formula	space group	case	experiment	method	remark	result
tetragonal Ti2CoGe2	P4/mbm, no. 127	(100) slab, 12.1 Å thick film	-	PBEsol	-	γ_surf 2.0 J/m²
monoclinic GaFeSc4	C2/c, no. 15	(110) slab, 12.5 Å thick film	-	HSE06	doubtful: it includes the strain energy of another functional's geometry	γ_surf 1.1 J/m²
Co4Pt5	I4/mmm	-	-	PBEsol+DMFT	-	long-time d-shell moment in the paramagnet (maximum over sites) 1.339 μB; largest instantaneous d-shell magnetic moment 1.828 μB
Ta2Nb2Ru	I4/mmm	(110) surface, 9.0 Å film	-	SevenNet-l3i5 (machine-learned potential)	-	γ_surf 2.0 J/m²
tetragonal W3Nb5	P4/mmm, no. 123	(110) slab, 9.1 Å thick film	-	rev-vdW-DF2	-	work function φ 4.7 eV
Zr3VTe8	R-3m	sheet, 2 layers	-	HSE06+D3(BJ)	-	mean density of states in a window of roughly ±0.2 eV centred on EF 0.182 states/eV per atom; DOS spin polarization near EF 18.45 %; highest spin moment of any atom 2.039 μB
PbSbO2I	P21/m	-	PbSbO2I (alloy, I4/mmm): band gap = 2.48 eV (UV/Vis diffuse reflectance)	HSE06	-	calculated energy band gap 3.0 eV
monoclinic Ni4PtCo2Fe7	P2/m, no. 10	Cu substituting for Co, 1-in-4 replacement	-	r2SCAN	-	cell length a 5.789 angstrom; lattice parameter b 3.491 angstrom; unit-cell edge length c 8.180 angstrom; average of the 12 shortest interatomic distances from the doping site 2.564 angstrom; ΔV_atom/V_atom -0.374 %